Calculated properties

| formula | space group | case | theory | remark | result | experiment |
|---|---|---|---|---|---|---|
| trigonal Ga<sub>2</sub>AlP<sub>2</sub>As | P3m1, #156 | [1-100] axis strained uniaxially by +1% | DFT (PBE) | - | strain energy per atom 0.760 meV/atom; longitudinal stress in uniaxial tension (+) or compression (−) 1.158 GPa | - |
| tetragonal In<sub>2</sub>GaAlSb<sub>4</sub> | P-4m2, #115 | - | MACE-MPA-0 (machine-learned potential) | - | average volume per atom 33 Å^3/atom | - |
| cubic TiPdZn<sub>2</sub> | Fm-3m, #225 | [110] axis strained uniaxially by +0.8% | LAK | - | theoretical E<sub>gap</sub> 0.0 eV | - |
| trigonal HgZn<sub>3</sub>S<sub>3</sub>Se | P3m1, #156 | - | HSE06 hybrid DFT | - | theoretical smallest direct gap 1.794 eV | - |
| monoclinic Ge<sub>11</sub>Si<sub>3</sub> | Cm, #8 | - | DFT-LDA | - | orientationally averaged effective hole mass (harmonic average) 0.066 m_0 | - |
| boron nitride | - | ultrathin sheet | HSE06 hybrid DFT | - | electron affinity 1.0 eV | - |
| monoclinic CoPdSi<sub>2</sub> | P2<sub>1</sub>, #4 | +2.4% strain along [100], no Poisson relaxation | r2SCAN meta-GGA | - | theoretical E<sub>gap</sub> 0.0 eV | - |
| monoclinic VTaC<sub>2</sub> | P2/m, #10 | - | PBE+rVV10L | doubtful: it includes the strain energy of another functional's geometry | enthalpy of formation -0.6 eV atom⁻¹ | - |
| Cd2SnSe2Te | Imm2 | on the lattice of Ge2SnSe2Te | DFT (PBEsol) | - | density of states within about 0.2 eV of the Fermi energy 0.232 states/eV per atom | - |
| InGa2PAs2 | P3m1 | - | optB88-vdW | - | average volume per atom 25 Å^3/atom | - |
| zinc-blende ZnS | F-43m | - | DFT (PBE) | - | average volume per atom 20 Å^3/atom | volume = 19.84 Å³/atom (diffraction) |
| orthorhombic NbTiSi<sub>4</sub> | F222, #22 | - | PET-OMat-S (machine-learned potential) | - | isotropic shear modulus μ (Hill approximation) 116.5 GPa; Hill Young's modulus E<sub>H</sub> 280.1 GPa | - |
| hexagonal Ta<sub>3</sub>Te<sub>4</sub> | P6<sub>3</sub>/m, #176 | - | DFT (PBE) | - | average volume per atom 26 Å^3/atom | - |
| Zn2AsBr | R-3m | - | r2SCAN meta-GGA | - | theoretical E<sub>gap</sub> 0.0 eV | - |
| Cd4Fe6MoO16 | C2 | - | PBE+U | - | average volume per atom 17 Å^3/atom | - |
| orthorhombic PbAl<sub>2</sub>HfO<sub>6</sub> | Imm2, #44 | (010) biaxial strain, ε = -2% | DFT (PBE) | - | cell length a 5.340 Å; unit cell dimension b 7.690 Å; c 5.180 Å; density 8.362 g/cm3; average nearest-neighbor distance 1.963 Å; d<sub>min</sub>(O–first shell) 1.873 Å | - |